First-principles data

rVV10 gives C6H18N8O6S2 (P-1) a mean atomic volume of 9.1 Å3/atom. Experiment gives it a volume of 9.19 Å³/atom (100 K, diffraction). DFT-LDA predicts that D019 Fe3Ge has a mean atomic volume of 10.8 Å3/atom. When it is measured, the volume is 12.21 Å³/atom (diffraction). DFT (PBEsol) gives In3Al3P2As4 (P3m1) (-0.75% biaxial strain in the (0001) plane) a mean atomic volume of 24.3 Å3/atom. DFT (r2SCAN) predicts that Co6Hf3B3Si2Ge (Fmm2) (-1.5% biaxial strain in the (001) plane) has a mean atomic volume of 11.5 Å3/atom. DFT-LDA predicts that GaInPAs (Cm) (+1% uniaxial strain along [001]) has a mean atomic volume of 23.7 Å3/atom. DFT (PBEsol) gives K2Mg2SbBi (Pmma) a mean atomic volume of 32.1 Å3/atom. DFT (r2SCAN) gives Mg2Zn2Se3Te (P3m1) a mean atomic volume of 26.0 Å3/atom. PET-OMAD-S (machine-learned potential) gives Mg2Cd2SSe3 (P3m1) a mean atomic volume of 26.2 Å3/atom. vdW-DF2 gives CaCdO2 (P4/mmm) a mean atomic volume of 14.6 Å3/atom. DFT (PBEsol) predicts that BaPbTeO6 (P312) has a mean atomic volume of 16.5 Å3/atom. DFT (PBEsol) predicts that ordered Sn0.5Ge1.5Pb3 (R3m) has a mean atomic volume of 34.7 Å3/atom. HSEsol gives CaBa2SeO6 (Fm-3m) a mean atomic volume of 13.3 Å3/atom. GFN1-xTB (tight binding) predicts that NbSe2 (P63/mmc) (-2% biaxial strain in the (0001) plane) has a mean atomic volume of 16.9 Å3/atom. In experiments on unstrained NbSe2 (P-6m2), the volume is 22.24 Å³/atom (diffraction). DFT-LDA predicts that B2 TiCu has a mean atomic volume of 13.6 Å3/atom. As measured, TiCu (P4/mmm) has a volume of 14.08 Å³/atom (diffraction). DFT (r2SCAN) gives CuCr5Se8 (F-43m) a mean atomic volume of 20.6 Å3/atom. r2SCAN+D3(BJ) gives ordered Si0.75Ge0.25O2 (I-42m) a mean atomic volume of 10.7 Å3/atom. PET-MAD-S 1.6 (machine-learned potential) gives NbZn2Al (P4/mmm) a mean atomic volume of 15.0 Å3/atom. rVV10 gives TaSe2 (Fmm2) (-2% biaxial strain in the (010) plane) a mean atomic volume of 22.4 Å3/atom. Experiment gives unstrained TaSe2 (P63/mmc) a volume of 21.75 Å³/atom (diffraction). DFT (PBEsol) gives Zn5Mg3S6Se2 (P3m1) a mean atomic volume of 21.2 Å3/atom. MACE-MPA-0 (machine-learned potential) predicts that Zr3Bi2Sb (Cmcm) has a mean atomic volume of 24.8 Å3/atom. DFT (r2SCAN) gives BaNiSi (P213) a mean atomic volume of 22.5 Å3/atom. DFT (PBEsol) predicts that Sn7Ir3 (Im-3m) has a mean atomic volume of 20.7 Å3/atom. In experiments on it, the volume is 20.45 Å³/atom (diffraction). BEEF-vdW predicts that Al5Cu2Ti (I4/mmm) has a mean atomic volume of 14.6 Å3/atom. DFT-LDA predicts that Ru6Zr2C (Fm-3m) has a mean atomic volume of 13.6 Å3/atom. CHGNet 0.3.0 (machine-learned potential) predicts that VBaAs2O8 (C2/m) has a mean atomic volume of 15.2 Å3/atom. Experiment gives VBaAs2O8 (P21/c) a volume of 13.99 Å³/atom (diffraction). PBEsol+D3 gives cubic CaSiO3 perovskite (-4.5% uniaxial strain along [001]) a mean atomic volume of 8.9 Å3/atom. In the lab, unstrained CaSiO3 (P-1) shows a volume of 12.56 Å³/atom (diffraction). DFT (PBEsol) gives BiBa4I5 (Immm) a mean atomic volume of 47.1 Å3/atom. DFT (PBEsol) predicts that Sn2Ag2La (I4/mmm) has a mean atomic volume of 23.8 Å3/atom. DFT (r2SCAN) gives Fe6W2SiGe3 (I4mm) (+1.2% biaxial strain in the (001) plane) a mean atomic volume of 11.9 Å3/atom. DFT (PBEsol) predicts that AgGaTe2 (I-42d) (-0.5% uniaxial strain along [110]) has a mean atomic volume of 29.8 Å3/atom. Experimentally, unstrained AgGaTe2 (I-42d) has a volume of 29.51 Å³/atom (diffraction). rVV10 gives β-SnSe (Cmcm) (+1.5% biaxial strain in the (001) plane) a mean atomic volume of 28.8 Å3/atom. When unstrained SnSe (Fm-3m) is measured, the volume is 27.27 Å³/atom (diffraction). DFT (PBEsol) predicts that Cu3AsS4 (P-43m) (-2.4% biaxial strain in the (001) plane) has a mean atomic volume of 17.6 Å3/atom. As measured, unstrained Cu3AsS4 (Pmn21) has a volume of 18.37 Å³/atom (diffraction).